DFT results

formula & space group & system & theory & remark & result & experiment \\
\hline
Cd2Sn2S3Se & R3m & fixed Pb2Sn2S3Se cell & PET-OMAD-S (machine-learned potential) & without LO-TO splitting & highest Γ-point phonon frequency 218 cm^-1 & - \\
HfV2AlIn3 & Fmm2 & - & DFT-LDA & - & N(E) within ~0.4 eV of E_F 0.655 states/eV per atom & - \\
NaCaAs & F-43m & fixed NaCaP cell & mBEEF & - & calculated energy gap 2.4 eV & - \\
ZnPbPAs & R3m & on the lattice of ZnSnPAs & r2SCAN meta-GGA & - & N(E) within ~0.2 eV of E_F 0.052 states/eV per atom & - \\
alpha-Li2O & - & under uniaxial strain of -0.5% in the [001] direction & PBEsol+D3(BJ) & - & volume 8 Å^3/atom & unstrained Li2O (Fm-3m): volume = 8.19 Å³/atom (diffraction) \\
Ba2RhPd & R3m & under uniaxial strain of +1.5% in the [1-100] direction & r2SCAN meta-GGA & - & lattice parameter a 4.535 Å; c 26.06 Å; density ρ 5.255 g/cm^3; nearest-neighbor distance averaged over all atoms 2.933 Å; shortest Ba nearest-neighbour distance 3.270 Å; maximum distance from Ba to its first-shell neighbors 3.337 Å & - \\
ferroelectric LiNbO3 & R3c & under uniaxial strain of +2.4% in the [0001] direction & HSE06 hybrid DFT & - & calculated smallest direct gap 5.093 eV & unstrained LiNbO3 (R3c): smallest direct gap = 4.0 eV (single crystal, 298 K, direct transition) \\
ScBiO3 & Cc & -1.5% equibiaxial strain in (001) & HSE06 hybrid DFT & - & calculated energy gap 3.9 eV & - \\
CdSnO2 & I-42d & - & MACE-MPA-0 (machine-learned potential) & - & lowest optical phonon frequency at Γ (imaginary shown as negative) -113.5 cm^-1 & - \\
MgHg3S2Te2 & Pm & -0.8% equibiaxial strain in (001) & r2SCAN meta-GGA & - & maximum distance from Mg to its first-shell neighbors 2.429 Å; strain perpendicular to the (001) plane 0.945 % & - \\
LaGaSi & P-6m2 & - & r2SCAN meta-GGA & doubtful: two programs disagree under PBEsol & volume 22 Å^3/atom & - \\
wurtzite CdS & P63mc & +1.5% biaxial strain in the (11-20) plane, other dimensions held & DFT-LDA & - & calculated energy gap 0.8 eV & unstrained CdS (P63mc): band gap = 2.5 eV (298 K) \\